First-principles data

Task: estimate the r2SCAN+D3(BJ) result for TiZr3SSe7 (space group P3m1) (+1.2% biaxial strain in the (0001) plane).
Answer: calculated E<sub>g</sub> (direct) 0.361 eV

Task: estimate the rev-vdW-DF2 result for BaAs<sub>2</sub>H<sub>8</sub> (space group C2/m).
Answer: formation energy per atom 0.04 eV atom⁻¹

In experiments on LuNi5 (P6/mmm), the volume is 13.39 Å³/atom (diffraction).
Task: estimate the r²SCAN result for LuNi5 (space group P6/mmm).
Answer: cell volume per atom 12.9 Å3/atom

Task: estimate the BLYP result for Ta<sub>2</sub>W<sub>7</sub> (space group P-3m1) (on the lattice of V2W7).
Answer: near-Fermi-level density of states (DOS, window half-width ≈ 0.2 eV) 0.400 states/eV per atom

Q: What does HSE give for Cs<sub>2</sub>In<sub>3</sub>I<sub>2</sub>Br<sub>3</sub> (space group C2/m)?
A: The calculated band gap is 2.76 eV.

Task: estimate the GGA-PBEsol result for Ga7AlN4P4 (space group P3m1).
Answer: cell volume per atom 15.5 Å3/atom

Task: estimate the HSE result for LiS (space group P63/mmc) (+4.5% biaxial strain in the (0001) plane, other dimensions held).
Answer: mean nearest-neighbour distance 2.400 Å, shortest center-to-vertex distance in the Li coordination polyhedron 2.616 Å and longest Li bond length in the first coordination shell 2.736 Å

Task: estimate the GGA-PBEsol result for Mg3Y3Hg3TlIn2 (space group Imm2).
Answer: near-Fermi-level density of states (DOS, window half-width ≈ 0.4 eV) 0.328 states/eV per atom

Q: What does r2SCAN+rVV10 give for MoSnPtS<sub>6</sub> (space group P3m1)?
A: The mass density is 5.548 g cm⁻³, the mean nearest-neighbour distance is 2.457 Å, the unit-cell edge length a is 3.497 Å, the length of lattice vector c is 17.01 Å and the average distance from the Mo site to its 6 nearest neighbors is 2.466 Å.

Q: What does HSE give for C<sub>10</sub>H<sub>14</sub>N<sub>4</sub>NiO<sub>10</sub> (space group P-1) (at 2 GPa)?
A: The effective mass of electrons is 5.58 mₑ.

Task: estimate the HSE result for Mg<sub>2</sub>Hg<sub>3</sub>ZnS<sub>6</sub> (space group P3m1) (at 2 GPa).
Answer: cell volume per atom 23.2 Å3/atom

In the lab, CdSe (P63mc) shows a refractive index of 2.5 (300 K).
Task: estimate the r²SCAN result for CdSe (space group I-43m).
Answer: threshold energy for strong absorption (10 per micrometer) 2.697 eV, reflectance at 589 nm 19.09 %, refractive index at a wavelength of 589 nm 2.521, imaginary refractive index (589 nm) 0.257, refractive index at a wavelength of 193 nm 1.494 and imaginary refractive index (193 nm) 1.149

Q: What does DFT-LDA give for CaCu<sub>2</sub>O<sub>3</sub> (space group Pmmn) (+3% uniaxial strain along [100], other dimensions held)?
A: The near-Fermi-level density of states (DOS, window half-width ≈ 0.4 eV) is 0.300 states/eV per atom.

Q: What does vdW-DF2 give for Sc3NiZn2 (space group P-3m1) (at 6 GPa)?
A: The cell volume per atom is 17.4 Å3/atom.

In the lab, V3Sn (Pm-3n) shows a formation enthalpy of -66.9 kJ/mol (cubic, 298 K).
Task: estimate the RPA@r2SCAN result for A15 V<sub>3</sub>Sn.
Answer: formation energy per atom -0.18 eV atom⁻¹

Q: What does PBEsol+DMFT give for PdInF<sub>6</sub> (space group C2/m)?
A: The maximum PM-phase persistent d-shell moment is 0.891 Bohr magnetons and the highest instantaneous on-site magnetic moment of the d electrons is 1.159 Bohr magnetons.

Q: What does r2SCAN+D3(BJ) give for C6H4BClF3NO2 (space group C2/c)?
A: The unit-cell edge length a is 23.35 Å, the unit cell dimension b is 7.736 Å, the length of lattice vector c is 9.311 Å, the mass density is 1.786 g cm⁻³, the mean nearest-neighbour distance is 1.232 Å and the lattice parameter β (conventional cell) is 94.63 °.

Task: estimate the TPSS result for CaNi<sub>3</sub>Si<sub>2</sub> (space group P6/mmm).
Answer: near-Fermi-level density of states (DOS, window half-width ≈ 0.2 eV) 0.623 states/eV per atom

Task: estimate the GGA-PBEsol result for Sc<sub>4</sub>RuAg<sub>3</sub> (space group P4/mmm).
Answer: cell volume per atom 18.4 Å3/atom

Task: estimate the PET-OMat-S (machine-learned potential) result for Cd<sub>3</sub>HgS<sub>2</sub>Se<sub>2</sub> (space group R3m).
Answer: C44 13.40 GPa, ν<sub>H</sub> 0.350, longitudinal wave velocity of the polycrystalline aggregate 3.499 km/s, v<sub>t</sub> (polycrystal) 1.679 km/s and Θ<sub>D</sub> (elastic) 184.7 K

Task: estimate the SevenNet-0 (machine-learned potential) result for Ta<sub>2</sub>MoWCo<sub>8</sub> (space group P-4m2).
Answer: lowest zone-center optical phonon frequency (negative if imaginary) 62.20 cm^-1

Task: estimate the DFT-LDA result for TiAg<sub>2</sub>Al (space group P4/mmm) (on the lattice of TiCu2Al).
Answer: near-Fermi-level density of states (DOS, window half-width ≈ 0.2 eV) 0.772 states/eV per atom and ⟨v<sub>F</sub>⟩ 4.255 10⁵ m/s

Q: What does PET-MAD-S 1.6 (machine-learned potential) give for Li<sub>2</sub>Pt<sub>2</sub>Ga (space group Immm)?
A: The lowest zone-center optical phonon frequency (negative if imaginary) is 60.20 cm^-1.

Task: estimate the GGA-PBEsol result for MgCd<sub>2</sub>HgS<sub>4</sub> (space group I-42m).
Answer: calculated band gap 1.13 eV

Task: estimate the r²SCAN result for PbIn<sub>2</sub>O<sub>4</sub> (space group R-3m).
Answer: near-Fermi-level density of states (DOS, window half-width ≈ 0.2 eV) 0.111 states/eV per atom

Q: What does PET-OMAD-S (machine-learned potential) give for ZrTaV<sub>4</sub> (space group I2<sub>1</sub>2<sub>1</sub>2<sub>1</sub>)?
A: The bulk elastic modulus is 149 GPa.

Task: estimate the GGA-PBEsol result for RbKLiP (space group P2<sub>1</sub>/m) (remark: doubtful).
Answer: hole effective mass (harmonic mean over directions) 3.246 mₑ

Q: What does mBEEF give for TiRuSi (space group Pnma) (+2% uniaxial strain along [010], other dimensions held) (remark: doubtful: the average over energy may be far from the value at the Fermi level itself, and can even change the other way)?
A: The near-Fermi-level density of states (DOS, window half-width ≈ 0.4 eV) is 0.428 states/eV per atom.

Q: What does GW (G0W0 from HSE06) give for Ca<sub>3</sub>HfZrO<sub>7</sub> (space group I4mm)?
A: The calculated band gap is 5.45 eV.

Q: What does GGA-PBEsol give for MnBeSe2 (space group P-4m2) (spins parallel)?
A: The cell volume per atom is 20.5 Å3/atom.

Q: What does PET-OMat-S (machine-learned potential) give for Mg<sub>3</sub>Cu<sub>3</sub>P<sub>4</sub> (space group P-43m)?
A: The longitudinal wave velocity of the polycrystalline aggregate is 5.461 km/s, the v<sub>t</sub> (polycrystal) is 2.571 km/s and the Θ<sub>D</sub> (elastic) is 328.5 K.

Q: What does GGA-PBEsol give for Ta<sub>2</sub>V (space group I4/mmm)?
A: The bulk elastic modulus is 202 GPa.